First-principles data

orthorhombic Fe3PtPd2Ni2 (space group Amm2) (-0.5% biaxial strain in the (010) plane) was studied in EAM (force field), where its volume equals 13 A^3/atom.
tetragonal CS2 (space group P42/mnm) was studied in PET-MAD-S 1.6+D3(BJ) (machine-learned potential) (remark: doubtful: it relaxed to a cell whose proportions differ from the given one's by over 8%), where its volume equals 27 A^3/atom.
Within r2SCAN meta-GGA, tetragonal SrAg4 (space group I4/mmm) (-0.8% biaxial strain in the (100) plane) is found to have a volume of 23 A^3/atom.
orthorhombic Al2SnO5 (space group Pnnm) was studied in HSE06 hybrid DFT, where its volume equals 12 A^3/atom.
monoclinic NaCrHfTe4 (space group Cm) was studied in GGA-PBEsol, where its volume equals 30 A^3/atom.
Within r2SCAN+D3(BJ)-ATM, triclinic C14H22CuN4 (space group P-1) (at 1 GPa) is found to have a volume of 8 A^3/atom. Measurements on C14H22CuN4 (P-1) at ambient pressure find a volume of 8.91 Å³/atom (173 K, diffraction).
Within GGA-PBEsol, hexagonal ScTiZr6 (space group P-6m2) is found to have a volume of 22 A^3/atom.
Within PET-OMat-S (machine-learned potential), tetragonal Ag2Al3 (space group I4/mmm) is found to have a volume of 17 A^3/atom.
Within r2SCAN+D3(BJ), monoclinic AlGaSe2 (space group Cm) is found to have a volume of 25 A^3/atom.
tetragonal Cs3SeO4F (space group I4/mcm) was studied in GGA-PBEsol, where its volume equals 22 A^3/atom.
tetragonal Sr3CaZr4O12 (space group P-42m) was studied in SevenNet-l3i5 (machine-learned potential), where its volume equals 14 A^3/atom.
Within SCAN+rVV10, tetragonal Ni2CuGa (space group P4/mmm) is found to have a volume of 11 A^3/atom.